First-principles data

SevenNet-0 (machine-learned potential) predicts that Ru3RhSn8 (P422) has a shear modulus (Hill average) of 23.50 GPa, a Young's modulus (Hill average) of 65.66 GPa, a highest zone-centre vibration of the computed cell of 202.1 cm⁻¹, an energy of mixing from RuSn2 and RhSn2 in the I4/mcm structure of -0.635 meV/atom, a Poisson's ratio (Hill average) of 0.397 and a longitudinal speed of sound in a polycrystal of 3.852 km/s.
GGA-PBEsol predicts that PdPtGeSi (Pmc21) (at the lattice parameters of CoPtGeSi) has an electron-phonon coupling constant λ of 0.285 and an electrons' mean free path at 300 K of 11.29 nm.
GAM gives HgIn4P4Se (R3m) a volume of 27.3 Å³ per atom.
DFT-LDA predicts that SrLa2SnO6 (R3) has an energy of formation of -3.15 eV per atom.
r2SCAN+SOC predicts that Cu2ZnTiS2Se2 (Fmm2) has an energy of formation of -0.82 eV per atom.
r²SCAN gives GePb2Si2C4Sn (P1) (under uniaxial strain of +0.5% in the [001] direction) a volume of 16.2 Å³ per atom.
GGA-PBEsol gives SrSnO3 (R-3c) a static permittivity of 28.2. Experiment gives SrSnO3 (perovskite, Pnma) a static permittivity of 18 (ceramic, 293 K, at 1 MHz).
HSE predicts that Te (R-3) has a computed smallest direct gap of 1.551 eV. Measurements on Te (P3121) find a band gap of 0.33 eV (0 K).
r²SCAN gives Sr2MgAu (R3m) a resistivity times mean free path, ρλ (in the basal plane) of 18.14 10⁻¹⁶ Ω m² and a resistivity times mean free path, ρλ (along c) of 20.18 10⁻¹⁶ Ω m².
PET-OMat-S (machine-learned potential) gives Y2CoGa3 (Cm) a volume of 19.3 Å³ per atom.
r²SCAN predicts that KAg2Cl3 (Immm) has a mean electron mass of 0.38 electron masses.
PET-MAD-S 1.6 (machine-learned potential) predicts that CaHe2HfF6 (Fm-3m) has a bulk modulus of 55 GPa.
rVV10 predicts that MgSn3O4 (Amm2) has a lowest optical phonon at the zone centre (negative if imaginary) of 74.07 cm⁻¹.
rev-vdW-DF2 gives orthorhombic SiSe2 (Ibam) a volume of 27.6 Å³ per atom. Measurements on SiSe2 (Ibam) find a volume of 28.25 Å³/atom (diffraction).
DD-r2SCANH+SOC predicts that GaSbO4 (P2/c) has a computed smallest direct gap of 4.593 eV.
GGA-PBEsol gives SrSiN2 (I-42d) a lowest optical phonon at the zone centre (negative if imaginary) of 139.8 cm⁻¹, a mean electronic relative permittivity of 5.195, a long-wavelength refractive index (mean over directions) of 2.279 and a birefringence (extraordinary less ordinary index) of -0.080.
MACE-MPA-0 (machine-learned potential) gives Na2PbHgCl6 (R3) (under uniaxial strain of +1.5% in the [1-100] direction) an energy relative to the unstrained cell of 0.351 meV/atom and a uniaxial stress, positive in tension of 0.264 GPa.
PBEsol+SOC gives rocksalt GeC a computed band gap of 0.00 eV.
GGA-PBEsol gives Fr2K4I4BrCl (Cm) a mean electron mass of 0.34 electron masses.
GGA-PBEsol predicts that VAu5 (P2/m) has a net moment of 0.00 μB per atom.
HSE gives SbTe5 (P2/m) (+2% (001) biaxial strain) (remark: without LO-TO splitting) a top optical phonon of 152 cm⁻¹.
rVV10 gives ZrMoS3Te (P3m1) a lowest optical phonon at the zone centre (negative if imaginary) of 21.46 cm⁻¹.
r²SCAN predicts that MnPd5 (P-62m) ([1-100]–[11-20] shear strain: +6.75%) (remark: not the ground state) has a net moment of 0.94 μB per atom.
r²SCAN predicts that Mg3N2 (P63/mmc) (-2.25% (0001) biaxial strain) has a volume of 12.1 Å³ per atom.